First-principles data

Formula & Symmetry & System & Theory & Remark & Result & measured \\
\hline
ordered Hf₀.₂₅Zr₀.₂₅Ti₀.₅Si₂ & Amm2, No. 38 & -2% (001) biaxial strain & DFT (PBEsol) & - & N(E) within ~0.4 eV of EF 0.255 states/eV per atom; strain energy 12.88 meV/atom; mean biaxial stress (tension positive) -6.925 GPa & - \\
AsAlO₃ & R3m, No. 160 & - & DFT (PBE) & - & compression modulus 102 GPa & - \\
NiCo₂Te₄ & Fd3̄m, No. 227 & - & DFT (PBEsol) & - & compression modulus 102 GPa & - \\
Cd₃In₂O₆ & R3m, No. 160 & - & SevenNet-0 (machine-learned potential) & - & E_form -1.27 eV per atom & - \\
ordered AgCl₀.₅I₀.₅ & R3̄m, No. 166 & - & MACE-MPA-0 (machine-learned potential) & - & E_form -0.41 eV per atom & - \\
Li₂CdPb & Fm3̄m, No. 225 & - & PET-MAD-S 1.6 (machine-learned potential) & - & average volume per atom 19.6 Å³/atom & volume = 18.71 Å³/atom (diffraction) \\
rocksalt zinc(II) oxide & - & - & PBE+D3(BJ) & - & average volume per atom 10.0 Å³/atom & ZnO (P63mc): volume = 11.90 Å³/atom (293 K, diffraction) \\
MgH₄O₂Cl₂ & C2/m, No. 12 & [001], [010] shear strain component = +3.38% & WC & - & calculated bandgap energy 5.41 eV & - \\
HfSiC2 & R3m & - & GLLB-SC & - & calculated minimum direct band gap 2.459 eV & - \\
K2TaNbO6 & Pm & -1.5% biaxial strain in the (001) plane & PET-MAD-S 1.6 (machine-learned potential) & without LO-TO splitting & highest phonon wavenumber at q = 0 (without LO–TO splitting) 797 cm-1 & - \\
MgCoO2 & Pmn21 & - & DFT (PBEsol) & not the ground state & average volume per atom 12.1 Å³/atom & - \\
ordered Hf₀.₂₅Ti₀.₇₅Si & Pmmm, No. 47 & -1.5% strain applied along the [001] axis & DFT (PBEsol) & - & lattice parameter a 3.688 angstrom; b-axis length 4.291 angstrom; length of lattice vector c 7.492 angstrom; ρ 6.085 g/cc; avg. NN distance rNN 2.609 angstrom; min. Si–1NN distance 2.580 angstrom & - \\
Pt4Ni4GeSi7 & Pm & -1.2% biaxial strain in the (001) plane & DFT (PBEsol) & - & average volume per atom 13.4 Å³/atom & - \\
NiNbS4 & P-6m2 & +2.4% biaxial strain in the (0001) plane & DFT (PBE) & - & N(E) within ~0.2 eV of EF 0.533 states/eV per atom & - \\
rutile molybdenum dioxide & P4₂/mnm, No. 136 & - & DFT (PBEsol) & - & average volume per atom 11.3 Å³/atom & volume = 11.02 Å³/atom (diffraction) \\
TiSnTe₄ & P3m1, No. 156 & - & rVV10 & - & E_form -0.32 eV per atom & - \\
CoNi & P4/nmm, No. 129 & - & EAM (force field) & - & average volume per atom 11.0 Å³/atom & - \\
Na₄CuCrF₈ & P4/mmm, No. 123 & - & PBE+U & - & magnetization M 0.32 μ_B/atom & - \\
zincblende zinc telluride & - & - & DFT (PBEsol) & - & calculated bandgap energy 1.23 eV & band gap = 2.26 eV (cubic, 300 K) \\
Sr2PbTiO6 & Amm2 & - & DFT (PBE) & doubtful & electron effective mass 0.73 m0 & - \\
SnTiO₂Te & Pmm2, No. 25 & - & DFT (LDA) & - & minimum optical phonon frequency ω_min at the Γ point (imaginary modes negative) -152.9 cm-1 & - \\
NaY₂CuS₄ & Cmcm, No. 63 & +0.75% strain applied along the [001] axis & DFT (PBEsol) & - & lattice parameter a 3.851 angstrom; b-axis length 12.83 angstrom; length of lattice vector c 13.57 angstrom; ρ 3.889 g/cc; avg. NN distance rNN 2.532 angstrom; min. Y–1NN distance 2.685 angstrom & - \\
ZrNbFe₂ & Amm2, No. 38 & - & BLYP & - & N(E) within ~0.2 eV of EF 1.316 states/eV per atom; avg. Fermi velocity vF 2.285 10⁵ m/s & - \\
CaTiO2Se & Pmm2 & - & HSE03 & - & calculated minimum direct band gap 2.491 eV & - \\